Calculated properties

ordered Si₀.₅Ge₀.₅ (P6₃/mmc) was studied in SevenNet-l3i5 (machine-learned potential), where its bulk modulus K equals 88 GPa. B2 ruthenium monoaluminide (same cell size and shape as RuGa) was studied in revPBE, where its density of states within about 0.2 eV of the Fermi energy equals 0.868 states/eV per atom and its Fermi velocity averaged over the Fermi surface equals 5.143 10⁵ m/s. MoRuTi₂ (P2/m) (same cell size and shape as Ti₂MoFe) was studied in DFT (PBE), where its mean NN distance equals 2.577 angstrom and its mean bond length between the Ru site and its 14 nearest neighbours equals 2.839 angstrom. Within DFT (PBE), Ba₂O₆SnTi (Pmm2) (uniaxial ε_[001] = +1.6%, ε⊥ = 0) is found to have an electron effective mass of 0.37 m_0. AgLiO₆Os₂ (R32) was studied in SCAN, where its density of states within about 0.2 eV of the Fermi energy equals 0.578 states/eV per atom. Cd2SeTe (R3m) was studied in DFT (PBE), where its mass per unit volume equals 5.432 g/cc, its mean NN distance equals 2.732 angstrom, its lattice parameter a equals 4.535 angstrom, its c lattice constant equals 22.21 angstrom and its mean bond length between the Cd site and its 4 nearest neighbours equals 2.779 angstrom. Within DFT-LDA, GaIn₅N₆ (P6̄m2) is found to have a density of states within about 0.4 eV of the Fermi energy of 0.159 states/eV per atom. Within DFT (PBEsol), GaLi₂Pd (F4̄3m) is found to have a cell volume per atom of 13.7 A^3/atom. Within DFT (PBE), fluorite-type CoSi2 (Fm-3m) (-2.25% biaxial strain in the (110) plane) is found to have a density of states within about 0.2 eV of the Fermi energy of 0.333 states/eV per atom and a Fermi velocity averaged over the Fermi surface of 7.481 10⁵ m/s. Within HSE06@PBE, Hf₃O₈Sn (P4̄m2) is found to have a calculated band gap Eg of 4.37 eV. Within MACE-MPA-0 (machine-learned potential), SnTe₂Zn (R3̄m) (at 3 gigapascals) is found to have a cell volume per atom of 26.4 A^3/atom. Within SCAN, Fe3NiN (Pm-3m) (at 6 GPa) is found to have a magnetic moment of 1.69 Bohr magnetons per atom. In experiments on Fe3NiN (Pm-3m) at ambient pressure, the saturation moment per atom is 1.43 μB (powder). Within DFT-LDA, cerium(III) vanadium(III) oxide (Pm3̄m) (remark: doubtful) is found to have a magnetic moment of 0.25 Bohr magnetons per atom. Within r2SCAN meta-GGA, HfPtSe₂Te₂ (P2/m) (at 3 gigapascals) is found to have a cell volume per atom of 24.4 A^3/atom. Cu₂LiLu (Fm3̄m) was studied in PBE+D3(BJ), where its calculated band gap Eg equals 0.00 eV. CdSnP2 (R3m) (-2.4% uniaxial strain along [1-100], other dimensions held) was studied in DFT-LDA, where its density of states within about 0.2 eV of the Fermi energy equals 0.135 states/eV per atom, its strain energy equals 4.271 meV/atom and its uniaxial stress (tension positive) equals -2.372 GPa. CTe₂Ti₂ (I4/mmm) was studied in rVV10, where its cell volume per atom equals 23.0 A^3/atom. C₂Ge₂PbZr₃ (Cmm2) was studied in DFT (PBEsol), where its calculated band gap Eg equals 0.00 eV. Within PET-OMat-S (machine-learned potential), Cu₆TaW (P4/mmm) is found to have a lowest optical-branch frequency at the BZ center (negative for an imaginary mode) of -63.18 1/cm. ordered In₀.₅Ga₀.₅S (R3m) (+1% biaxial strain parallel to (0001)) was studied in DFT-LDA, where its cell volume per atom equals 23.0 A^3/atom. Within WC, CCr₃N₃Ta (P3m1) (+0.8% [0001] uniaxial strain) is found to have a calculated band gap Eg of 0.00 eV. Within DFT-LDA, BiNb₂S₄Sb (P3̄m1) (ε_biax = +1% in the (0001) plane, all other strains zero) (remark: doubtful) is found to have a density of states within about 0.2 eV of the Fermi energy of 0.240 states/eV per atom. Ge₂Si₂TaW (P4mm) was studied in LAK, where its density of states within about 0.2 eV of the Fermi energy equals 0.207 states/eV per atom. Al₃C₃In (P6̄m2) (-0.75% [11̄00] uniaxial strain) was studied in DFT (PBE), where its cell volume per atom equals 13.7 A^3/atom. Within GW (G0W0@PBE), orthorhombic perovskite barium metatitanate (uniaxial ε_[010] = +3%, ε⊥ = 0) is found to have a calculated smallest valence-to-conduction band gap at the same k-point of 4.419 eV. Measurements on unstrained BaTiO3 (tetragonal, P4mm) find a smallest direct gap of 3.13 eV (single crystal, 298 K, from k^2 extrapolation, optical absorption edge). CdCu₂O₄Zn (Cm) was studied in DFT (PBEsol) (remark: doubtful: it includes the strain energy of another functional's geometry), where its ΔEf equals -0.78 eV atom⁻¹. Within PET-OMat-S (machine-learned potential), Sr3Ni2O5 (Immm) (-2.4% biaxial strain in the (100) plane) is found to have a strain energy of 11.84 meV/atom and an avg. in-plane stress (+ = tension) of -5.808 GPa. Within DFT (PBE), Mo₃NbS₈ (Pmm2) is found to have a calculated band gap Eg of 0.00 eV. Within DFT (PBEsol), γ′-tetracobalt nitride is found to have a cell volume per atom of 9.9 A^3/atom. Within DFT (PBE), β-trigermanium tetranitride (P6₃/m) is found to have a total-energy difference E − E_P31c of 2.71 meV/atom. ordered NbAs₀.₅P₁.₅ (Cm) was studied in MACE-MPA-0 (machine-learned potential), where its shear modulus (VRH average) equals 77.34 GPa, its modulus of elasticity (Hill average) equals 200.6 GPa, its ν_VRH equals 0.297, its longitudinal wave velocity of the polycrystalline aggregate equals 6.706 km/s, its isotropic aggregate VS equals 3.605 km/s and its θD^el equals 471.2 K. Within PET-OMAD-S (machine-learned potential), Ge₂Si₂WZr (Amm2) is found to have a ΔEf of -0.30 eV atom⁻¹.